{"formula": "Ba-Pd-In-Sn compound BaPdInSn2", "sg": "I4mm, no. 107", "xc": "PBEsol", "calculated band gap E_g [eV]": 0.00}
{"formula": "Zn3BeS3Te", "sg": "P3m1, no. 156", "xc": "GW (G₀W₀@HSE06)", "calculated band gap E_g [eV]": 1.88}
{"formula": "K2GeF2Cl4", "sg": "I4/mmm", "xc": "DD-RSH-CAM", "calculated band gap E_g [eV]": 7.16}
{"formula": "MgCdTe2", "sg": "R3m", "case": "-2% uniaxial strain along [0001]", "xc": "r²SCAN0", "calculated band gap E_g [eV]": 3.06}
{"formula": "indium lead bromide In2PbBr6", "sg": "R3, no. 146", "xc": "DD-r²SCANH+SOC", "calculated band gap E_g [eV]": 3.55}
{"formula": "Al3Ga4N5As2", "sg": "Cm, no. 8", "xc": "HSE06", "calculated band gap E_g [eV]": 0.00}
{"formula": "indium mercury fluoride InHgF3", "sg": "Pm-3m, no. 221", "xc": "HSE06", "calculated band gap E_g [eV]": 3.41}
{"formula": "Sr3SiO5", "sg": "P-43m", "xc": "r²SCAN", "calculated band gap E_g [eV]": 3.51}
{"formula": "Rb2SF4Br2", "sg": "I4/mmm, no. 139", "case": "cell parameters taken from Rb2SeF4Br2", "xc": "r²SCAN", "calculated band gap E_g [eV]": 1.64}
{"formula": "BeAg2SnTe4", "sg": "I-42m", "xc": "HSE06", "remark": "doubtful", "calculated band gap E_g [eV]": 0.31}
{"formula": "Cu2GaAlSe4", "sg": "I-4", "xc": "r²SCAN", "calculated band gap E_g [eV]": 0.99, "experiment": "CuAl0.5Ga0.5Se2 (alloy): band gap = 2.21 eV (single crystal, 10 K, from A exciton series, wavelength-modulated reflectivity)"}
{"formula": "Al2AsSb", "sg": "P3m1, no. 156", "case": "under 2 GPa", "xc": "HSE06", "calculated band gap E_g [eV]": 1.07}
{"formula": "In2GaAl2Sb5", "sg": "Imm2", "xc": "PBEsol", "calculated band gap E_g [eV]": 0.29}
{"formula": "SrN3I", "sg": "P21/m, no. 11", "xc": "HSE06", "calculated band gap E_g [eV]": 4.11}
{"formula": "CrNi", "sg": "P4/mmm", "xc": "HSE06", "calculated band gap E_g [eV]": 0.00}
{"formula": "Mg2CdZnO4", "sg": "I-42m", "case": "+1.6% biaxial strain in the (001) plane", "xc": "r²SCAN", "calculated band gap E_g [eV]": 1.91}
{"formula": "YScC", "sg": "P2/m", "xc": "HSE06", "calculated band gap E_g [eV]": 0.00}
{"formula": "Ta-Cu compound TaCu3", "sg": "P-6m2, no. 187", "xc": "rMS-RPBEl", "calculated band gap E_g [eV]": 0.00}
{"formula": "barium indium arsenide BaInAs", "sg": "P3m1, no. 156", "xc": "r²SCAN0", "calculated band gap E_g [eV]": 1.59}
{"formula": "BaPdO3", "sg": "P63mc", "xc": "LDA", "calculated band gap E_g [eV]": 1.63}
{"formula": "indium aluminum antimonide InAl3Sb4", "sg": "Pmm2, no. 25", "xc": "PBEsol+D3(BJ)", "calculated band gap E_g [eV]": 1.04}
{"formula": "Pb4CdSTe4", "sg": "R-3m", "case": "-0.8% biaxial strain in the (0001) plane", "xc": "PBEsol", "calculated band gap E_g [eV]": 0.31}
{"formula": "AlIn3P2As2", "sg": "Cmm2, no. 35", "xc": "r²SCANh", "calculated band gap E_g [eV]": 1.55}
{"formula": "lithium magnesium phosphide LiMgP", "sg": "F-43m, no. 216", "case": "cell parameters taken from LiMgAs", "xc": "HSE06", "calculated band gap E_g [eV]": 2.23, "experiment": "unstrained LiMgP (F-43m): optical gap = 2.43 eV (taken as a direct gap, at an unstated temperature)"}